DFT results

## La2O5Zn2 (Pnma, orthorhombic), gap: HSE06, wavelength: 589, thickness: 500
an independent-particle absorption spectrum (r2SCAN, shifted to HSE06's gap) results
calculated energy of the absorption threshold above the fundamental gap: 1.59 eV
refractive index at 589 nm: 2.06
589 nm birefringence: 0.036

## CrInO6Te (P-31c, trigonal)
a symmetry test for piezoelectricity results
maximum thickness-extensional electromechanical coupling k_t²: 0.0 %
maximum longitudinal piezoelectric coefficient d33: 0.0 pC/N
magnitude of the longitudinal piezoelectric coefficient d33 along c: 0.0 pC/N
highest longitudinal piezoelectric stress constant: 0.00 C/m2
maximum e31,f: 0.00 C/m2
maximum longitudinal piezoelectric voltage coefficient: 0.0 mV m/N

## olivine-type dicalcium germanate(010) slab
r2SCAN results
surface energy γ: 1.13 J/m2

## AlPSeZn (R3m, rhombohedral)
perturbation theory (r2SCAN) results
electronic contribution to the dielectric constant as entered in AMSET: 6.8

## Hf3N (P6322, hexagonal)
the Boltzmann equation for a metal (on r2SCAN's electron-phonon coupling, with PBEsol's spin-orbit correction) results
electron MFP at room temperature: 7.0 nm
electron-phonon resistivity ρe-ph at room temperature: 72.74 uOhm cm
electrical resistivity of a square nanowire 8 nm wide at room temperature (r2SCAN, with any SOC correction): 61.8 uOhm cm
r2SCAN Drude scattering time τ of electrons at room temperature, including any SOC correction: 16.7 fs
maximum-to-minimum directional resistivity ratio from r2SCAN with any spin-orbit coupling correction: 3.17
phonon-limited resistivity at room temperature along the most conductive direction (r2SCAN, with any spin-orbit correction): 39.53 uOhm cm

## Ga2GeTe (I-42d, tetragonal)
G0W0 from HSE06 with spin-orbit coupling results
E_inv (G0W0, negative for inverted bands): 1.21 eV
G0W0 class margin: 1.21 eV

## cotunnite HfO2 (Pnma)
r2SCAN results
largest eigenvalue of κ_lat (r2SCAN, phonon BTE, T = 300 K): 8.72 W/m-K

## Bi2SrZn(112) slab (I4/mmm, tetragonal)
r2SCAN+rVV10 results
surface energy γ: 0.70 J/m2

## Li2S4W (I-42m, tetragonal)
vdW-DF-cx results
net spin moment: 0.00 μB/atom

## Cu5Ga3Sc2(021) slab (Cmc21, orthorhombic)
r2SCAN results
surface energy γ: 1.47 J/m2

## Al5Ta(0001) slab (P6322, hexagonal)
r2SCAN+rVV10 results
surface energy γ: 1.71 J/m2

## O4SnV (Cmmm, orthorhombic)
HSE06 results
remark: with a line 83% as strong at 210 cm⁻¹
HSE06 frequency of the strongest IR mode: 331 cm^-1

## NOZr6(0001) slab (P-31c, trigonal)
r2SCAN results
surface energy γ: 1.87 J/m2

## Fe2Li (Fd-3m, cubic)
r2SCAN results
crystal density: 4.77 g/cm³
energy relative to competing phases: 358 meV atom⁻¹
crystal binding energy relative to isolated atoms: 3.28 eV/atom
density of states at the Fermi level: 0.75 per eV per atom

## cotunnite-type strontium dihydride (Pnma, orthorhombic)
AMSET without the carriers' screening of phonons (r2SCAN's bands fitted to HSE06's, with spin-orbit coupling) results
ratio of POP to total scattering rate for holes in the pristine crystal at T = 900 K: 89 %
best-to-worst-axis S²σ ratio at 900 K from AMSET, at the hole concentration that maximises the best-axis S²σ: 1.9
AMSET best-axis power factor S²σ at optimal hole doping at 900 K: 5.6 μW/(cm K²)
electrical conductivity σ computed with AMSET for 10¹⁹ cm⁻³ hole doping at 900 K: 2 S/cm
hole drift mobility μ computed using AMSET at a carrier density of 10¹⁹ cm⁻³ and 900 K: 2 cm²/(V s)

## GeS3Sc6 (P21/m, monoclinic)
r2SCAN results
bulk modulus B: 85 GPa

## yttrium indate (YInO3) (P63cm, hexagonal), temperature: 300
HSE06 results
lattice part of the thermal conductivity parallel to c at room temperature (Boltzmann transport theory, HSE06 hybrid DFT): 12.17 W/m-K

## ε-tetramanganese nitride
r2SCAN results
volume per atom: 12.5 A^3/atom
measured: volume = 11.57 Å³/atom (diffraction)

## HLaSi (Cmcm, orthorhombic)
HSE06 results
net spin moment: 0.00 μB/atom

## RhSbS (P213)
r2SCAN+D4 results
crystal density: 7.72 g/cm³
energy relative to competing phases: -136 meV atom⁻¹
measured: density = 7.79 g/cm³ (pyrite type, 298 K, ordered, X-ray density)

## AgAlMg2Se4 (I-42m, tetragonal)
AMSET without the carriers' screening of phonons (r2SCAN's bands fitted to HSE06's, with spin-orbit coupling) results
electron mobility at 600 K (AMSET): 88 cm²/(V s)
AMSET-calculated power factor (PF) at 600 K, maximised over electron concentration: 3.8 μW/(cm K²)
AMSET-predicted Seebeck coefficient α at 600 K for 10¹⁹ cm⁻³ electron doping: -188 μV K⁻¹
peak n-type ZT at 600 K with an assumed lattice thermal conductivity: 0.19
electron drift mobility along the second-best axis at T = 600 K from AMSET: 87 cm²/(V s)
Fröhlich scattering rate for electrons in the pristine material at 600 K: 90.8 per ps

## monoclinic double perovskite NbO6ScSr2
r2SCAN, harmonic results
lowest optical phonon frequency ω_opt(Γ) in r2SCAN (< 0 if imaginary): 81 cm^-1
r2SCAN maximum zone-center phonon frequency without the nonanalytic correction: 813 cm^-1
lowest phonon frequency at cell-doubling wave vectors from r2SCAN (negative values denote imaginary modes): 67 cm^-1
r2SCAN imaginary soft-mode frequency (most negative value, 0 if none): 0 cm^-1
maximum phonon frequency (r2SCAN): 813 cm^-1
mean vibrational frequency from the r²SCAN functional: 314 cm^-1

## CeO8Th3 (R-3m, rhombohedral), temperature: 300, grain: 20
Boltzmann equation in PBEsol results
mean κL at room temperature (BTE, PBEsol): 11.29 W/m-K
smallest eigenvalue of κ_lat (PBEsol, phonon BTE, T = 300 K): 10.21 W/m-K
lattice thermal conductivity anisotropy κ_max/κ_min at room temperature (PBEsol, BTE): 1.16
average phonon linewidth-to-frequency ratio at room temperature from the Boltzmann transport equation with PBEsol: 1.98 %
relative contribution of phonon coherences to the lattice thermal conductivity at room temperature (BTE, PBEsol): 6.99 %
directionally averaged κL at room temperature for 20 nm grains from the PBEsol phonon BTE: 5.31 W/m-K

## dimagnesium diborate (Mg2B2O5) (P-1, triclinic)
an optimally tuned hybrid (PBE-based) results
min. direct gap minus Eg (optimally tuned hybrid DFT): 0.10 eV
tuned fraction of short-range exact exchange: 37.9 %
quadratic spread of the Wannier function used to tune the functional: 0.88 Å²